DFT results

- MnP-type PdSn, uniaxial strain ε = +0.8% along [010]: GGA-PBEsol mean density of states in a window of roughly ±0.2 eV centred on EF 0.238 states/eV per atom
- tetragonal CsLaSi₂O₆ in P4/mmm, No. 123: r²SCAN (remark: doubtful) directional harmonic mean hole mass ⟨1/mh*⟩⁻¹ 0.950 m₀
- orthorhombic CoPt₃Ni₄ in Imm2, No. 44, -1% (100) biaxial strain: HISS (remark: doubtful: the cells may be in different spin or electronic states, so their differences needn't come from the stated change) magnetic moment 0.8 μB per atom
- Ba2Mo2NO5 in P4/mmm: HSE12s cell volume per atom 13 Å3/atom
- tetragonal lead hafnate in I4/mcm, No. 140: HSE calculated energy band gap 3.3 eV [measured: PbHfO3 (perovskite, Pbam): band gap 3.4 eV (optical measurement)]
- rhombohedral CuPdSn₆ in R3̄, No. 148: GGA-PBEsol theoretical density 7.847 g/cm³, avg. NN distance rNN 2.624 Å, length of lattice vector a 6.351 Å, lattice parameter c 16.04 Å, mean bond length between the Pd site and its 6 nearest neighbours 2.662 Å
- cubic Ca₃GeO₅ in P4̄3m, No. 215: LDA directional harmonic mean hole mass ⟨1/mh*⟩⁻¹ 1.971 m₀
- HfO2 in P42/nmc, -1.6% uniaxial strain along [110]: HSE average electron effective mass 0.84 m₀